Computed values

Calculations on CaLiBS3 (P-62c, No. 190) with HSE yield a computed band gap of 4.12 eV.
With HSE06+D3, we obtain for bismuth sulfoiodide (Pmmn, No. 59) a computed band gap of 1.73 eV. Measurements on BiSI (Pnma) find a band gap of 1.5 eV (powder, room-temperature diffuse reflectance).
Calculations on inverse perovskite Sr3GeO (Pnma, No. 62) with HSE yield a computed band gap of 0.79 eV.
Calculations on RbGaSiF6 (F-43m) with HSE yield a computed band gap of 6.55 eV.